Q: What does WC give for TiIrAs [P-62m]?
A: The density of states within about 0.2 eV of the Fermi level is 0.820 states/eV per atom.

Task: estimate the DFT-PBEsol result for Ti4CN3 [Pmmm].
Answer: density of states within about 0.2 eV of the Fermi level 0.384 states/eV per atom, shear modulus (Hill average) 208.1 GPa, Young's modulus (Hill average) 504.8 GPa, Poisson's ratio (Hill average) 0.213, longitudinal speed of sound in a polycrystal 10.28 km/s and transverse speed of sound in a polycrystal 6.205 km/s

Task: estimate the DFT-r2SCAN result for Mg2AuZn3 [R-3m].
Answer: density of states within about 0.2 eV of the Fermi level 0.243 states/eV per atom, Drude plasma energy (mean over directions) 6.424 eV, Drude plasma energy (in the basal plane) 6.371 eV, Drude plasma energy (along c) 6.529 eV, resistivity times mean free path, ρλ (mean over directions) 13.31 10⁻¹⁶ Ω m² and resistivity times mean free path, ρλ (in the basal plane) 13.50 10⁻¹⁶ Ω m²

Q: What does HSE03 give for Sc3NiCu2 [P4/mmm] (on the lattice of Sc3NiZn2)?
A: The density of states within about 0.2 eV of the Fermi level is 0.677 states/eV per atom.

Task: estimate the vdW-DF2 result for BaCaCuAg [Amm2] (on the lattice of BaCaAuAg).
Answer: density of states within about 0.2 eV of the Fermi level 0.659 states/eV per atom and mean Fermi velocity 4.166 10⁵ m/s

Q: What does DFT (LDA) give for WReS3Te [P3m1]?
A: The density of states within about 0.2 eV of the Fermi level is 0.385 states/eV per atom.

Q: What does optB88-vdW give for α-tin (+4.5% shear strain between [110] and [001])?
A: The density of states within about 0.2 eV of the Fermi level is 0.095 states/eV per atom, the energy relative to the unstrained cell is 5.472 meV/atom and the shear stress is 1.070 GPa.

Q: What does DFT (LDA) give for Ir3Rh [Pm-3m]?
A: The density of states within about 0.2 eV of the Fermi level is 1.010 states/eV per atom.

Q: What does DFT-HSE06 give for IrRh [R-3m]?
A: The density of states within about 0.2 eV of the Fermi level is 0.823 states/eV per atom and the mean Fermi velocity is 7.899 10⁵ m/s.

Q: What does DFT-HSE06 give for Zr4GeSi [I422] (-4.5% biaxial strain in the (100) plane, other dimensions held)?
A: The density of states within about 0.2 eV of the Fermi level is 0.333 states/eV per atom, the energy relative to the unstrained cell is 88.62 meV/atom and the mean in-plane stress, positive in tension is -17.87 GPa.

Q: What does mBEEF give for Sc2ZrIn [P4/mmm]?
A: The density of states within about 0.2 eV of the Fermi level is 0.862 states/eV per atom and the mean Fermi velocity is 3.139 10⁵ m/s.

Q: What does r2SCAN+rVV10 give for TiNi5Al4 [P4/mmm]?
A: The density of states within about 0.2 eV of the Fermi level is 0.622 states/eV per atom.

Task: estimate the DFT-HSE06 result for YCo2NiB [P4/mmm] (on the lattice of YRh2NiB).
Answer: density of states within about 0.2 eV of the Fermi level 0.321 states/eV per atom, spin polarisation near the Fermi level -24.45 % and largest spin moment on one atom 2.046 μB

Task: estimate the SG4 result for BaPt2Cd2 [I4/mmm] (at 3 GPa).
Answer: density of states within about 0.2 eV of the Fermi level 0.407 states/eV per atom

Q: What does DFT-PBEsol give for hexagonal MnCoGe (-3% uniaxial strain along [11-20])?
A: The density of states within about 0.2 eV of the Fermi level is 0.773 states/eV per atom, the spin polarisation near the Fermi level is -9.47 %, the largest spin moment on one atom is 2.420 μB, the energy relative to the unstrained cell is 8.652 meV/atom and the uniaxial stress, positive in tension is -7.759 GPa.
Experimentally, MnCoGe (hexagonal Ni2In-type, P63/mmc) has an ordered moment of 2.4 μB (for Mn, NMR).

Task: estimate the DFT-HSE06 result for Ca2RhAgGa [Imm2].
Answer: density of states within about 0.2 eV of the Fermi level 0.354 states/eV per atom, shear modulus (Hill average) 25.61 GPa, Young's modulus (Hill average) 66.96 GPa, Poisson's ratio (Hill average) 0.307, longitudinal speed of sound in a polycrystal 4.158 km/s and transverse speed of sound in a polycrystal 2.193 km/s

Q: What does mBEEF give for MoGe [Cmcm] (on the lattice of MoSi)?
A: The density of states within about 0.2 eV of the Fermi level is 0.487 states/eV per atom and the mean Fermi velocity is 3.742 10⁵ m/s.

Task: estimate the HSE12 result for cobalt [Pm-3n].
Answer: density of states within about 0.2 eV of the Fermi level 0.312 states/eV per atom, spin polarisation near the Fermi level -37.18 % and largest spin moment on one atom 2.257 μB
In experiments on Co (phase not stated), the ordered moment is 1.71 μB (for Co, spin moment, 3d plus 4s, neutron diffraction).

Task: estimate the DFT (LDA) result for NbTa2Mo5 [I4/mmm].
Answer: density of states within about 0.2 eV of the Fermi level 0.508 states/eV per atom

Task: estimate the DFT-HSE06 result for Ni2AuGa [P4/mmm] (+2.4% biaxial strain in the (001) plane).
Answer: density of states within about 0.2 eV of the Fermi level 0.180 states/eV per atom, mean Fermi velocity 5.198 10⁵ m/s, energy relative to the unstrained cell 7.898 meV/atom and mean in-plane stress, positive in tension 3.663 GPa

Task: estimate the DFT-HSE06 result for InAl4N2As3 [R3m].
Answer: density of states within about 0.2 eV of the Fermi level 0.053 states/eV per atom

Task: estimate the DFT-r2SCAN result for MoSi [Cmcm].
Answer: density of states within about 0.2 eV of the Fermi level 0.468 states/eV per atom, mean Fermi velocity 3.519 10⁵ m/s, Drude plasma energy (mean over directions) 3.544 eV and resistivity times mean free path, ρλ (mean over directions) 16.97 10⁻¹⁶ Ω m²

Q: What does r2SCAN+SOC give for In5P2AsN2 [R3m]?
A: The density of states within about 0.2 eV of the Fermi level is 0.068 states/eV per atom.

Task: estimate the DFT (LDA) result for NaO3 [P21] (+0.5% uniaxial strain along [001]).
Answer: density of states within about 0.2 eV of the Fermi level 1.132 states/eV per atom

Q: What does DFT-r2SCAN give for WRu3Si2 [P4/mmm]?
A: The density of states within about 0.2 eV of the Fermi level is 0.332 states/eV per atom, the Drude plasma energy (mean over directions) is 5.773 eV, the Drude plasma energy (in the basal plane) is 6.589 eV, the Drude plasma energy (along c) is 3.627 eV, the resistivity times mean free path, ρλ (mean over directions) is 10.97 10⁻¹⁶ Ω m² and the resistivity times mean free path, ρλ (in the basal plane) is 8.466 10⁻¹⁶ Ω m².

Q: What does DFT-PBEsol give for MoPt2-type WPt2 (-2.25% uniaxial strain along [100], other dimensions held)?
A: The density of states within about 0.2 eV of the Fermi level is 0.529 states/eV per atom, the mean Fermi velocity is 5.978 10⁵ m/s, the energy relative to the unstrained cell is 13.82 meV/atom and the uniaxial stress, positive in tension is -13.98 GPa.

Task: estimate the optB86b-vdW result for orthorhombic nickel monosilicide [Pnma] (+4.5% biaxial strain in the (001) plane).
Answer: density of states within about 0.2 eV of the Fermi level 0.260 states/eV per atom, energy relative to the unstrained cell 37.74 meV/atom and mean in-plane stress, positive in tension 10.47 GPa

Q: What does WC give for TiFeCoGa [F-43m]?
A: The density of states within about 0.2 eV of the Fermi level is 0.197 states/eV per atom and the mean Fermi velocity is 2.286 10⁵ m/s.

Task: estimate the DFT-r2SCAN result for vanadium diphosphide [C2/m] (+0.8% uniaxial strain along [001]).
Answer: density of states within about 0.2 eV of the Fermi level 0.140 states/eV per atom, energy relative to the unstrained cell 0.882 meV/atom and uniaxial stress, positive in tension 2.534 GPa

Task: estimate the LDA+SOC result for Zn2Si [Fm-3m].
Answer: density of states within about 0.2 eV of the Fermi level 0.226 states/eV per atom and mean Fermi velocity 10.24 10⁵ m/s

Task: estimate the SCAN result for anti-rutile dititanium nitride.
Answer: density of states within about 0.2 eV of the Fermi level 0.463 states/eV per atom

Task: estimate the r2SCAN+D3(BJ)-ATM result for Pt2CuLi [Fm-3m] (on the lattice of Pt2CuZn).
Answer: density of states within about 0.2 eV of the Fermi level 0.674 states/eV per atom and mean Fermi velocity 3.965 10⁵ m/s